Within r2SCAN+rVV10, RuCo₂NiSi₈ [Cm] (at 4 GPa) is found to have a density of states within about 0.4 eV of the Fermi level of 0.315 states/eV per atom.
Within MACE-MPA-0 (machine-learned potential), Sr₂ScSbO₆ [I4/m] is found to have a formation energy of -2.86 eV/atom.
Within r2SCAN+D3(BJ), CdSnO₂ [Pm] (on the lattice of MgSnO2) is found to have a theoretical band gap of 0.48 eV.
Mn₄Fe₄CO [Pmmm] was studied in GGA-PBEsol, where its volume equals 10.8 Å³/atom.
Within GGA-PBEsol, PtNiAgCu₅ [Pmm2] (-0.75% uniaxial strain along [001]) is found to have a density of states within about 0.2 eV of the Fermi level of 0.481 states/eV per atom, an energy relative to the unstrained cell of 0.219 meV/atom and a uniaxial stress, positive in tension of -0.614 GPa.
AuInSn2 [P-3m1] was studied in PET-OMAD-S (machine-learned potential), where its volume equals 25.6 Å³/atom.
Mg2Zn3O5 [R3m] (-1% uniaxial strain along [0001]) was studied in mBJ, where its hole mass (harmonic mean over directions) equals 1.410 m_e.
Pt₇PdGeSi₇ [Pm] (-0.75% uniaxial strain along [001]) was studied in r2SCAN meta-GGA, where its lattice constant a equals 5.639 Å, its lattice constant b equals 7.245 Å, its lattice constant c equals 5.949 Å, its density equals 11.89 g/cm³, its mean distance to the nearest neighbour equals 2.423 Å and its shortest distance from Si to its first shell of neighbours equals 2.404 Å.
Within GGA-PBE, TaWSi₄ [C2/m] (+2.4% biaxial strain in the (010) plane, other dimensions held) is found to have a mean distance to the nearest neighbour of 2.685 Å, a shortest distance from Si to its first shell of neighbours of 2.678 Å and a longest distance from Si to its first shell of neighbours of 2.756 Å.
CaH2 [Fm-3m] was studied in GGA-PBE, where its volume equals 13.3 Å³/atom. When CaH2 (Pnma) is measured, the volume is 12.25 Å³/atom (150 K, diffraction).
TaNb₃N₄ [P-6m2] was studied in revPBE (remark: doubtful), where its density of states within about 0.2 eV of the Fermi level equals 0.092 states/eV per atom.
Zn₄FeGaO₇ [P6₃/mmc] was studied in PBE+U, where its lattice constant a equals 3.257 Å and its lattice constant c equals 33.35 Å.
Ge3Si3N8 [C2] was studied in SevenNet-l3i5 (machine-learned potential) (remark: without LO-TO splitting), where its highest zone-center phonon frequency equals 894 cm-1.
Within PET-OMAD-S (machine-learned potential), InAlB₂Sb₄ [Cm] (-1% biaxial strain in the (001) plane) is found to have a volume of 23.9 Å³/atom.
Fe2PtCo [Pmmm] was studied in SCAN (remark: doubtful: it includes the strain energy of another functional's geometry), where its formation energy equals -0.27 eV/atom.
Within DFT-LDA, MnCl2 [C2/m] (+4.5% shear strain between [010] and [100]) (remark: doubtful) is found to have a hole mass (harmonic mean over directions) of 1.814 m_e.
cubic perovskite BaMoO₃ (+2% biaxial strain in the (110) plane) was studied in GGA-PBEsol, where its density equals 7.046 g/cm³, its mean distance to the nearest neighbour equals 2.176 Å, its shortest distance from O to its first shell of neighbours equals 2.012 Å, its longest distance from O to its first shell of neighbours equals 2.048 Å and its strain normal to the (110) plane equals -1.610 %. When unstrained BaMoO3 (cubic perovskite, Pm-3m) is measured, the density is 7.08 g/cm³ (theoretical density).
GdNi9Zn2 [R-3m] was studied in PBE+U, where its net magnetic moment equals 0.34 μB/atom.
MoSn₂S₃Se₃ [P3m1] was studied in LAK (remark: doubtful), where its density of states within about 0.2 eV of the Fermi level equals 0.168 states/eV per atom.
Within DFT-LDA, TiZr₂NbSi₄ [Pmmm] (remark: doubtful: it includes the strain energy of another functional's geometry) is found to have a formation energy of -0.54 eV/atom.
Within SevenNet-l3i5 (machine-learned potential), Th5Sb3 [P63/mcm] is found to have a formation energy of -0.69 eV/atom.
Within WC, Ti8Al4CN3 [P-3m1] (remark: doubtful: it includes the strain energy of another functional's geometry) is found to have a formation energy of -1.27 eV/atom.
NaLiLa₂Sn₄O₁₂ [Pm] was studied in MACE-MPA-0 (machine-learned potential), where its volume equals 13.1 Å³/atom.
Within r2SCAN meta-GGA, Mn₄SnSiO₈ [I-4m2] is found to have a largest spin moment on one atom of 4.500 μB.